Computed values

When a (111)-oriented surface of Mo1 Zn3 [Pm-3m] (t_film = 6.6 Å) is calculated with HSE06, the electron work function is 4.35 eV.
When P substituting for Zn in ZnTe [F-43m] (1 in 16) is calculated with HSE06, the substitutional energy is 4.27 eV.
We ran HSE06 on a neutral Ta vacancy in BaTa2O6 [P4/mmm] (36-atom cell) and found that its calculated maximum gap around the Fermi energy is 1.450 eV and its calculated HOMO-LUMO gap is 0.000 eV. Experiment gives undoped BaTa2O6 (orthorhombic) a band gap of 4.1 eV.
When the (110) surface of MgLa3Al2 [P4/mmm] (7.9 Å film) is calculated with r2SCAN, the average nearest-neighbour interatomic distance is 3.241 Å, the slab thickness between the outermost nuclei is 5.953 Å and the shortest interatomic distance is 3.161 Å.
When Ag1 Br2 Cl1 Cs1 [I4/mmm] is calculated with r2SCAN, the calculated maximum gap around the Fermi energy is 2.442 eV and the calculated HOMO-LUMO gap is 0.000 eV.
When Be substituting for Al (6-fold site) in Cu2Al3 [P-3m1] (1 in 18) is calculated with OFR2, the electronic DOS in a window of about ±0.4 eV centered on the Fermi energy is 0.251 states/eV per atom.
When a (100)-oriented surface of As2 Ni8 Sn1 [P-1] (t_film = 4.1 Å) is calculated with MS-PBEl, the electronic DOS in a window of about ±0.2 eV centered on the Fermi energy is 0.845 states/eV per atom.
We ran r2SCAN+D4 on As3 B4 P1 [P6₃mc] (remark: doubtful: it includes the strain energy of another functional's geometry) and found that its ΔEf is -0.20 eV/atom.
We ran r2SCAN on Lu1 O8 Ta2 Y1 [I-4] and found that its ΔEf is -3.56 eV/atom.
When O8 P2 Sr1 V1 [C2/m] is calculated with BEEF-vdW, the maximum atom-resolved spin moment is 0.980 μB.
We ran PBEsol on a neutral antimony-on-platinum antisite (SbPt) in Mg1 Pd1 Pt4 Sb1 [P4/mmm] (cell size N_atoms = 28) and found that its electronic DOS in a window of about ±0.4 eV centered on the Fermi energy is 0.340 states/eV per atom.
When C₁₆N₈H₄₈BrCl₃ [P1] is calculated with HSE06 (remark: doubtful: it includes the strain energy of another functional's geometry), the mixing enthalpy with respect to P21/c C₄N₂H₁₂Br and P21/c C₄N₂H₁₂Cl is 0.112 meV per atom.
When Ir4 Mn1 [I4/m] is calculated with LDA (remark: not the ground state), the electronic DOS in a window of about ±0.2 eV centered on the Fermi energy is 1.108 states/eV per atom, the spin polarization ratio near the Fermi energy is 14.28 % and the maximum atom-resolved spin moment is 2.190 μB.
We ran LDA on a neutral As-on-Ga antisite in In5Ga3As8 [P3m1] (32-atom cell, from the pure elements) (remark: doubtful: it includes the strain energy of another functional's geometry) and found that its defect formation energy is 1.53 eV.
We ran rMS-RPBEl on Ca2 In1 Pd4 Sn1 [P-3m1] and found that its electronic DOS in a window of about ±0.2 eV centered on the Fermi energy is 0.467 states/eV per atom.
When a (010)-oriented surface of Ag2 Au4 Pd5 [P-1] (t_film = 4.8 Å) is calculated with HSEsol, the calculated bandgap is 0.00 eV.
We ran AM05 on Se2 Sn6 Te3 [C2/m] and found that its calculated bandgap is 0.00 eV.
When C2 Hf4 N3 Zr1 [C2/m] is calculated with optB88-vdW (remark: doubtful: it includes the strain energy of another functional's geometry), the ΔEf is -1.79 eV/atom.
When Sc1 Si1 Te3 [P-31m] is calculated with r2SCAN+D3(BJ), the directionally averaged hole effective mass (harmonic mean) is 0.302 mₑ.
We ran TM on Bi1 Ca1 I1 O2 [Cmcm] (remark: doubtful) and found that its directionally averaged hole effective mass (harmonic mean) is 0.822 mₑ.
When Cr1 Fe1 Pd6 [P4/mmm] is calculated with r2SCAN, the density is 10.61 g/cc, the average nearest-neighbour interatomic distance is 2.727 Å, the lattice parameter a is 5.483 Å, the c lattice constant is 3.884 Å and the mean nearest-neighbour (NN) distance of palladium for a coordination number of 12 is 2.743 Å.
When Pd substituting for Ni in Mo3Ni [Pm-3n] (1 in 8) is calculated with SevenNet-l3i5 (machine-learned potential), the substitutional energy is 0.64 eV.
We ran r2SCAN+D3(BJ) on a (100)-oriented surface of In1 Sc1 Zr1 [I4mm] (t_film = 4.9 Å) and found that its electronic DOS in a window of about ±0.2 eV centered on the Fermi energy is 1.292 states/eV per atom.
When Au3 In1 [Fmmm] is calculated with PBEsol, the mean atomic volume is 17.9 Å3/atom. When Au3 In1 (Pmmn) is measured, the volume is 17.98 Å³/atom (diffraction).
We ran r2SCAN on a neutral antimony-on-platinum antisite (SbPt) (next to 11 Pt and 1 Sb) in Pt8 Sb1 [I4/mmm] (cell size N_atoms = 27) and found that its electronic DOS in a window of about ±0.4 eV centered on the Fermi energy is 0.756 states/eV per atom.
We ran PBEsol on a neutral rhodium vacancy (VRh) in Pt3 Rh2 [I4/mmm] (Rh-rich case, periodic cell with 45 atoms) and found that its defect formation energy is 1.14 eV.
When the (010) surface of MoBiO4 [Pnc2] (8.1 Å film) is calculated with r2SCAN, the conduction band minimum below the vacuum level is 4.19 eV.
We ran r2SCAN on a (11-20)-oriented surface of CdS (cadmium monosulfide) [R3m] (t_film = 8.2 Å) and found that its surface energy σ is 0.43 J/m2.
We ran HSE06 on a neutral titanium-on-tantalum antisite (TiTa) in C4 Nb1 Ta2 Ti1 [P4/mmm] (cell size N_atoms = 32) and found that its electronic DOS in a window of about ±0.4 eV centered on the Fermi energy is 0.256 states/eV per atom.
We ran PBEsol+DMFT on Al1 Mo4 W1 [C2/m] and found that its maximum dynamically screened moment of a d shell in the paramagnetic state is 0.059 μB, its largest equal-time local magnetic moment of any d shell is 1.745 μB and its quasi-particle mass in units of the bare band mass is 1.078.
We ran PET-OMat-S (machine-learned potential) on Er1 Ge2 Ni2 [I4/mmm] and found that its mean atomic volume is 16.0 Å3/atom.
When Cl substituting for P in wurtzite GaP [P63mc] (1 in 18) is calculated with r2SCAN+SOC (remark: doubtful: it includes the strain energy of another functional's geometry), the substitutional energy is 2.29 eV.